Calculated properties

- rhombohedral graphite (C) [R-3m], sheet, 3 layers: rev-vdW-DF2 work function 4.45 eV; vs measured: C (graphene monolayer, P63/mmc): work function = 4.4 eV (monolayer, UPS)
- Heusler FeCo2In(1 1 0) [#225], 8.3 Å film: RPBE work function 4.34 eV
- Y, (0001) slab, about 11 Å thick, with Zr for the outermost Y: PBE work function 3.30 eV
- Cu [Fm-3m], (311) surface, 10.7 Å film: LDA work function 4.82 eV; vs measured: work function = 4.42 eV ((311) face)
- NiAl(11-20) [#166], 8.1 Å film: PBEsol work function 4.36 eV; vs measured: NiAl (CsCl structure (B2), Pm-3m): work function = 4.81 eV ((110) face, photoemission low-energy cutoff)
- NbS2 [#194], 2D form, 2 layers: WC work function 6.21 eV
- NbAs(1 0 0) [#109], 5.2 Å film: PBEsol work function 4.61 eV
- TiW2(1 0 0) [#69], 6.3 Å film: PBEsol work function 3.97 eV
- Ru2PtNi(1 1 0) [#47], 8.7 Å film: optB88-vdW work function 5.34 eV
- YbTe [Fm-3m], (001) surface, 15.6 Å film: r2SCAN work function 2.89 eV
- HfSeTe [#156], 2D form, 1 layer: PBE+D3(BJ) work function 4.71 eV
- Ta2Co(1 0 1) [#140], 5.7 Å film: PBEsol work function 4.31 eV
- CuAl3(1 1 1) [#221], 6.8 Å film: PBEsol work function 4.19 eV
- PtSn4(0 0 1) [#68], 6.4 Å film: PBE work function 4.01 eV; vs measured: PtSn4 (orthorhombic PtSn4, Ccce): work function = 4.7 eV (film, (010) face, photoemission secondary electron cut-off)
- O3-NaCoO2 [R-3m], (11-20) surface, 5.8 Å film: PBEsol work function 3.35 eV
- HfWC, (11-20) slab, about 8 Å thick, with V for the outermost Hf: PBE work function 3.83 eV
- B1 InN(0 0 1), 9.3 Å film: r2SCAN work function 4.31 eV
- TaNbN(11-20) [#156], 7.7 Å film: PW91 work function 3.12 eV
- W4Mo(0001) [#166], 9.1 Å film: PBE work function 4.14 eV
- TiP-type HfAs(11-20), 3.8 Å film: r2SCAN work function 4.63 eV
- InBi(1 1 0) [#216], 14.2 Å film: PBEsol work function 4.14 eV
- LaMnRuSi2(1 0 0) [#119], 4.1 Å film: PBEsol work function 3.67 eV
- Os4Cd3Si3 [C2/m], (100) surface, 14.0 Å film: r2SCAN work function 3.83 eV
- NiAg2Al3(1 1 0) [#123], 4.2 Å film: LDA work function 4.38 eV
- HfVTe4 [P2/m], sheet, 2 layers: LDA work function 5.04 eV
- Rh, (110) slab, about 8 Å thick: rev-vdW-DF2 work function 4.81 eV
- CaAg [Cmcm], (100) surface, 4.0 Å film: PBEsol work function 3.04 eV
- Ni [Fm-3m], (110) surface, 3.7 Å film: PBEsol work function 4.58 eV; vs measured: work function = 5.04 eV (fcc, single crystal, (110) face, photoemission)
- LiFeAs(1 0 0) [#129], 5.7 Å film: PBE work function 4.00 eV
- SnBi(1 0 0) [#119], 12.4 Å film: r2SCAN work function 4.08 eV
- TaGeSi(0001) [#153], 13.4 Å film: PBE work function 4.31 eV
- LaNi2Si2(1 0 0) [#139], 4.1 Å film: r2SCAN work function 3.83 eV